We ran r2SCAN on CaSiF6 in R-3 and found that its V/N is 13 A^3/atom.
We ran PET-OMat-S (machine-learned potential) on Ni2CoTaSi5 in Imm2 and found that its enthalpy of formation is -0.4 eV/atom.
We ran r2SCAN on Al4PAsSb2 in Amm2 (at 1 GPa) and found that its Debye temperature (elastic) is 364.9 K.
When Ag3CuLaSi2 in Amm2 (+3% biaxial strain in the (001) plane, other dimensions held) is calculated with PBEsol, the average DOS within approximately ±0.2 eV of the Fermi level is 0.348 states/eV per atom and the mean in-plane normal stress in the tension-positive convention is 5.925 GPa.
We ran HSE06 on PdNi3 in I4/mmm (remark: doubtful: it includes the strain energy of another functional's geometry) and found that its enthalpy of formation is -0.1 eV/atom.
We ran PBEsol on PdTi6Se2 in P-62m and found that its compression modulus is 146 GPa.
When SnAlPd2 in P2_1/c is calculated with r2SCAN+SOC (remark: doubtful: it includes the strain energy of another functional's geometry), the enthalpy of formation is -0.6 eV/atom.
When Ti2CoNiSi2 in R3m (+3% biaxial strain in the (0001) plane) is calculated with r2SCAN, the εzz (z normal to the (0001) plane) is -3.251 %.
We ran PET-MAD-S 1.6 (machine-learned potential) on Ga4CdSb4Se in R3m (remark: without LO-TO splitting) and found that its highest Γ-point phonon frequency is 234 cm-1.
When CuBa2LiO4 in P4/mmm is calculated with PBEsol0, the computed band-gap energy is 2.7 eV.
We ran MACE-MPA-0 (machine-learned potential) on AuAg2SbTe4 in I-42m and found that its C44 is 10.38 GPa, its VRH Poisson's ratio is 0.414, its polycrystalline P-wave velocity is 2.653 km s⁻¹, its polycrystalline transverse sound velocity is 1.016 km s⁻¹ and its Debye temperature (elastic) is 105.9 K.
When In2CuKSe4 in I-42m is calculated with MS2 (remark: doubtful: it includes the strain energy of another functional's geometry), the enthalpy of formation is -0.5 eV/atom.
We ran PBEsol on Mg5Pt3 in Cmmm and found that its average DOS within approximately ±0.2 eV of the Fermi level is 0.307 states/eV per atom.
When YSb in Pm-3m (on the lattice of LaSb) is calculated with r2SCAN, the average nearest-neighbour interatomic distance is 3.440 Å and the avg. NN distance at the Y site (8 neighbors) is 3.440 Å.
When MnP-type NiGe is calculated with PET-OMAD-S (machine-learned potential), the V/N is 13 A^3/atom. When it is measured, the volume is 13.40 Å³/atom (diffraction).
When Cr6O in P-31m is calculated with PBEsol, the minimum optical phonon frequency ω_min at the Γ point (imaginary modes negative) is 113.7 cm-1.
When AlGa4AsP4 in Imm2 (+2.25% shear strain between [100] and [010]) is calculated with r2SCAN (remark: doubtful), the conduction-band effective mass is 0.36 m_e.
When NbTaSr2N2O4 in P4cc (at 2.5 GPa) is calculated with r2SCAN+rVV10, the conduction-band effective mass is 0.56 m_e.
When C2H7N3O2 in P-1 is calculated with HSEsol, the computed smallest valence-to-conduction band gap at the same k-point is 5.161 eV.
We ran PBEsol on Cu2Ta in Immm and found that its enthalpy of formation is 0.1 eV/atom.
When RbKC2O2 in Cmcm is calculated with PBEsol+D3(BJ), the computed smallest valence-to-conduction band gap at the same k-point is 2.067 eV.
We ran mTASK on C3H9In in P4_2/n and found that its conduction-band effective mass is 1.19 m_e.
When Cu3SbS4 in P-43m (P-43m order) is calculated with r2SCAN, the V/N is 19 A^3/atom. Experiment gives Cu3SbS4 (I-42m) a volume of 19.55 Å³/atom (diffraction).
We ran r2SCAN on AlZnHf2 in Pmmm and found that its compression modulus is 116 GPa.